Simulation summary

formula, symmetry, system, method, remark, result, expt.
Ca-Ni-Ga compound Ca2NiGa, "R3m, No. 160", -, r2SCAN, -, formation energy -0.33 eV per atom, -
calcite-type indium borate, "R-3c, No. 167", -, r2SCAN+rVV10, -, modulus of rigidity (G) 78 GPa; E-modulus 205 GPa, -
iron aluminum silicide FeAlSi, "I4mm, No. 107", -, r2SCAN, the magnetic order is undecided, magnetic moment 0.00 μB/atom, -
PbCuAsO4, "P-1, No. 2", (0 1 1) surface plane, r2SCAN+rVV10, -, γ_surf 0.46 J/m2, -
chalcopyrite CuBSe2, "I-42d, No. 122", Cr_B center, "r2SCAN, against HSE06's band edges", -, donor ionisation energy (E_C − E_D) 1.83 eV; E_A − E_V 1.28 eV; depth of the defect's deepest level from the nearer band edge 1.11 eV, -
barium bismuth niobate, "Cmc2_1, No. 36", (3 1 1) surface plane, r2SCAN, -, γ_surf 0.89 J/m2, -
Ag2CdSnSe2S2, "C2, No. 5", Al_i center, "r2SCAN+rVV10, against HSE06's band edges", -, donor ionisation energy (E_C − E_D) 0.05 eV; E_A − E_V 0.97 eV; depth of the defect's deepest level from the nearer band edge 0.47 eV, -
zinc gallium tin arsenide ZnGa2SnAs4, "I-42m, No. 121", (1 1 0) surface plane, r2SCAN+rVV10, -, electron affinity at the semilocal level 4.44 eV; semilocal IP 5.08 eV, -
TmCoSi, P4/nmm, -, r2SCAN, 4f levels left out, computed energy band gap 0.00 eV, -
MnFe6Co5, Cmmm, (010) surface, r2SCAN, -, r2SCAN E_ad(H2O) -0.50 eV; r2SCAN E_ad(NH3) -0.85 eV; r2SCAN adsorption energy difference (H2O minus NH3) 0.342 eV, -
(NH4)2TiCl6, Fm-3m, -, r2SCAN+rVV10, -, ρ 2.13 g/cm3; energy relative to the most stable decomposition products -30 meV atom⁻¹; energy of cohesion 3.49 eV per atom, -
scandium sulfide Sc5S7, "C2/m, No. 12", (3 1 -1) surface plane, r2SCAN, -, adsorption energy of intact NH3 (r²SCAN) -1.17 eV, -
indium aluminum phosphide In3AlP4, "P-43m, No. 215", -, HSE06, -, computed minimum direct band gap 2.07 eV, "In3AlP4 (alloy, P63mc): band gap 2.05 eV (nanostructure, 300 K, cathodoluminescence)"
Pt-Al compound Pt2Al, "Pnma, No. 62", -, r2SCAN, -, magnetic moment 0.00 μB/atom, -
Ge3SiO8, "P3_221, No. 154", Fe_i center, "r2SCAN, against HSE06's band edges", -, donor ionisation energy (E_C − E_D) 1.67 eV; E_A − E_V 4.98 eV; depth of the defect's deepest level from the nearer band edge 1.98 eV, -
YAg40Sb7S32, "Cm, No. 8", -, r2SCANh, -, magnetic moment 0.00 μB/atom, -